Simulation summary

- Ne (Im$\bar{3}$m): DFT (LDA) volume 14.0 Å³/atom
- MnSbS2Br (C2/m), -3% biaxial strain in the (001) plane, other dimensions held: HSEsol calculated band gap 2.05 eV
- Co$_2$AuSn (P4/mmm), under biaxial strain of +2% in the (100) plane: LDA (VWN) net magnetic moment 0.30 μB/atom
- A15 Mo$_3$Sn (Pm$\bar{3}$n): DFT (r2SCAN) Poisson's ratio (Hill average) 0.292, longitudinal speed of sound in a polycrystal 6.110 km/s, transverse speed of sound in a polycrystal 3.314 km/s, elastic Debye temperature 431.9 K
- Cr3Si-type Mo$_3$Si, uniaxially strained by -1.5% along [001]: DFT (r2SCAN) volume 14.5 Å³/atom; vs measured: unstrained Mo3Si (Pm-3n): volume = 14.64 Å³/atom (diffraction)
- CaTiBr$_5$ (C2/c): DFT (r2SCAN) largest spin moment on one atom 0.915 μB
- C23H25NO4 (P-1): PET-MAD-S 1.6+D3(BJ) (machine-learned potential) (remark: without LO-TO splitting) highest zone-center phonon frequency 3265 cm-1
- CdRhBr6 (R-3): MS0 density of states within about 0.2 eV of the Fermi level 0.829 states/eV per atom
- NbInF$_3$ (Pm$\bar{3}$m): MACE-MPA-0 (machine-learned potential) bulk modulus 57 GPa
- Pd$_2$BiTe (P$\bar{6}$m2): BLYP formation energy -0.28 eV/atom
- Ni5Pd (P4/mmm): DFT-PBEsol density of states within about 0.2 eV of the Fermi level 1.667 states/eV per atom, spin polarisation near the Fermi level -78.70 %, shear modulus (Hill average) 96.81 GPa, Young's modulus (Hill average) 253.6 GPa, elastic constant C11 369.5 GPa, elastic constant C12 119.6 GPa
- LiCu7O4 (C2/m): vdW-DF-cx hole mass (harmonic mean over directions) 0.470 m_e